Task: estimate the PBEsol+SOC result for SrCoAl$_6$ intermetallic (space group P4/mmm).
Answer: density of states within about 0.2 eV of the Fermi level 0.416 states/eV per atom

Task: estimate the PET-OMat-S (machine-learned potential) result for MoPt$_2$Cu intermetallic (space group Pmmm) (remark: without LO-TO splitting).
Answer: highest zone-center phonon frequency 208 cm⁻¹

Task: estimate the r²SCAN result for PbWO4 (space group Cmcm).
Answer: volume 13.9 Å³ per atom
In the lab, PbWO4 (I41/a) shows a volume of 14.91 Å³/atom (1 K, diffraction).

Q: What does HISS give for Al$_5$C$_3$N (space group P6$_3$mc) (+1% strain along [11$\bar{2}$0], no Poisson relaxation)?
A: The calculated band gap is 1.96 eV.
As measured, unstrained Al5C3N (alloy, P63/mmc) has a band gap of 2.2 eV.

Task: estimate the r2SCAN+rVV10 result for SSe$_5$Sn$_2$Ti (space group P3m1).
Answer: lowest optical phonon at the zone centre (negative if imaginary) 19.27 cm⁻¹

Q: What does PBEsol give for ordered Mg$_{0.75}$Zn$_{0.25}$O (space group R$\bar{3}$m) (uniaxial [1$\bar{1}$00] strain of -1.6%)?
A: The energy relative to the unstrained cell is 2.269 meV/atom and the uniaxial stress, positive in tension is -4.633 GPa.

Task: estimate the LDA result for CaO2 (space group Cmcm) (remark: doubtful: it includes the strain energy of another functional's geometry).
Answer: energy relative to the Immm structure 67.35 meV/atom

Q: What does rev-vdW-DF2 give for ordered CdS$_{0.6}$Te$_{0.4}$ (space group I$\bar{4}$m2) (uniaxial [001] strain of -2.25%)?
A: The volume is 29.8 Å³ per atom.

Q: What does MEAM (force field) give for rock-salt TiC (space group Fm-3m) (+1.5% uniaxial strain along [110]) (remark: without LO-TO splitting)?
A: The highest zone-center phonon frequency is 707 cm⁻¹.

Task: estimate the PBEsol result for AuNiSb (gold nickel antimonide) (space group F$\bar{4}$3m).
Answer: formation energy -0.10 eV per atom

Task: estimate the HSE06 result for Ta$_2$TiC$_3$ (tantalum titanium carbide) (space group P4/nmm).
Answer: formation energy -0.87 eV per atom

Q: What does AM05 give for CuInS$_2$ (copper indium sulfide) (space group P3m1) (remark: doubtful: it includes the strain energy of another functional's geometry)?
A: The formation energy is -0.37 eV per atom.
When CuInS2 (I-42d) is measured, the formation enthalpy is -222 kJ/mol (give or take 0.034, from 902 to 1,110 K, by Knudsen-cell mass spectrometry).